Q: What does OFR2 give for NpF₃ [P6₃/m]?
A: The magnetic moment is 1.00 μB/atom.

Q: What does HSE give for CsBaHgBi [F4̄3m]?
A: The density is 6.711 g/cm³, the mean distance to the nearest neighbour is 3.794 Å, the lattice constant a is 8.762 Å and the mean distance from the Cs site to its 8 nearest neighbours is 3.794 Å.

Q: What does HSE give for AlNb₂Mo [Immm] (remark: doubtful: it includes the strain energy of another functional's geometry)?
A: The formation energy is -0.20 eV/atom.

Task: estimate the rVV10 result for C₂₆H₁₆ [P1̄] (remark: doubtful: the gap is so narrow that the bands may be crossed or inverted).
Answer: calculated smallest direct gap 0.114 eV
In experiments on C26H16 (P-1), the optical gap is 1.4 eV (lowest singlet exciton).

Q: What does HSE give for Na₂TiN₂ [P3̄m1] (constrained to the Cu₂TiN₂ lattice) (remark: doubtful: the result may have an error that comes from the set-up or the analysis)?
A: The bulk modulus is 129 GPa.

Task: estimate the HSE result for CsBi₄Te₆ [C2/m].
Answer: calculated smallest direct gap 0.820 eV and hole mass (harmonic mean over directions) 0.188 m_e
Experiment gives CsBi4Te6 (C2/m) a band gap of 0.08 eV (approximate).

Q: What does PET-MAD-S 1.6 (machine-learned potential) give for Hg₃ZnSe₄ [Amm2] (remark: without LO-TO splitting)?
A: The highest zone-center phonon is 188 cm-1.

Task: estimate the HSE result for La₂Pd₃PtAgGa₃ [Cm] (biaxially strained by -1% in the (001) plane).
Answer: calculated band gap 0.00 eV

Task: estimate the HSE result for CdSnZn₂Te₄ [I4̄].
Answer: onset of strong absorption (10 per μm) 1.859 eV, reflectance at 589 nm 41.91 %, refractive index at 589 nm 3.887, extinction coefficient at 589 nm 1.698, refractive index at 193 nm 1.320 and extinction coefficient at 193 nm 2.207

Q: What does optB88-vdW give for Ge₂STe [R3m] (biaxially strained by -0.75% in the (0001) plane) (remark: without LO-TO splitting)?
A: The highest zone-center phonon is 226 cm-1.

Q: What does LDA give for Cs₂Ag₂ZrSe₄ [C222]?
A: The volume is 28.9 Å³/atom.

Task: estimate the MGGAC result for C₁₀H₁₂O₈ [P1̄] (pressure: 6 GPa).
Answer: calculated band gap 3.48 eV

Q: What does PET-OMat-S (machine-learned potential) give for HfZrSiGe [P21/m]?
A: The lowest optical phonon at the zone centre (negative if imaginary) is 102.4 cm⁻¹.

Q: What does r²SCAN give for TiTaCu₅Pt [Pmm2] (biaxially strained by -1.2% in the (001) plane)?
A: The volume is 13.4 Å³/atom.

Task: estimate the SevenNet-l3i5 (machine-learned potential) result for BaB₂GeO₆ [R3̄].
Answer: volume 12.1 Å³/atom

Task: estimate the HSE result for Na₃VSSe₃ [R3m].
Answer: calculated band gap 2.66 eV